First-principles data

compound & symmetry & case & experimental value & theory & remark & volume [Å³ per atom] \\
\hline
AuAg6 & R-3m & at 10 GPa & - & GFN1-xTB (tight binding) & - & 17.8 \\
Zr4Pd4In2BiSb & I-4, no. 82 & +0.5% isotropic strain within the (001) plane & - & PET-OMAD-S (machine-learned potential) & - & 21.3 \\
LiLuNiSn & F-43m, no. 216 & - & - & hybrid DFT (HSE06) & - & 16.7 \\
Sr2Ni4Mg3Zn3 & P6/mmm, no. 191 & - & - & AM05 & - & 18.2 \\
Ge2N2O & Cmc21, no. 36 & under uniaxial strain of -1.5% in the [100] direction & unstrained Ge2N2O (Cmc21): volume 13.68 Å³/atom (diffraction) & DFT-PBEsol & - & 13.8 \\
YLu2TaO7 & Cmcm, no. 63 & +2.25% isotropic strain within the (001) plane & - & hybrid DFT (HSE06) & - & 13.3 \\
Ni4SnSiO8 & F-43m, no. 216 & magnetic configuration: parallel & - & DFT-PBEsol & - & 10.1 \\
CaV2O4 & Pnma & - & volume 10.54 Å³/atom (diffraction) & DFT (r2SCAN) & - & 10.5 \\
Au2Pb & Fm-3m, no. 225 & - & Au2Pb (Fd-3m): volume 20.75 Å³/atom (diffraction) & DFT (r2SCAN) & - & 24.8 \\
MgIn2SiN4 & I-42m, no. 121 & +0.8% isotropic strain within the (001) plane & - & hybrid DFT (HSE06) & - & 12.9 \\
Fe2Cu4Al5In3 & C2, no. 5 & - & - & PET-OMat-S (machine-learned potential) & - & 15.8 \\
CaBi2TiO6 & P-6m2, no. 187 & - & - & DFT (r2SCAN) & - & 15.1 \\
InAlPAs & P3m1, no. 156 & - & - & DFT (r2SCAN) & - & 24.2 \\
AuGaO2 & P63/mmc, no. 194 & - & - & MACE-MPA-0 (machine-learned potential) & - & 12.6 \\
NbCrW4CN5 & Pm, no. 6 & - & - & HSEsol & - & 9.9 \\
In5GaP6 & P3m1, no. 156 & -2% isotropic strain within the (0001) plane & - & PET-OMat-S (machine-learned potential) & - & 24.8 \\
HfTi2SnS8 & P3m1, no. 156 & - & - & rVV10 & - & 21.7 \\
wurtzite-kesterite Ag2ZnSiS4 & - & under uniaxial strain of -1.5% in the [010] direction & - & PET-OMAD-S (machine-learned potential) & - & 20.1 \\
AgGeSeF & P4/nmm, no. 129 & - & - & TM & doubtful: the cell isn't fully relaxed & 16.9 \\
ScCsMo2O8 & P-3m1, no. 164 & - & - & MACE-MPA-0 (machine-learned potential) & - & 21.5 \\
NiPtPdCu & F-43m & - & - & PET-OMat-S (machine-learned potential) & - & 13.5 \\
C8H14O6Te2 & P-1, no. 2 & - & - & r2SCAN+D3(BJ) & - & 9.4 \\
CsGdO2 & P63/mmc, no. 194 & - & - & TM & - & 18.9 \\
C18H12N2S2 & P-1, no. 2 & under 4 GPa pressure & - & PET-OMAD-S+D3(BJ) (machine-learned potential) & - & 8.4 \\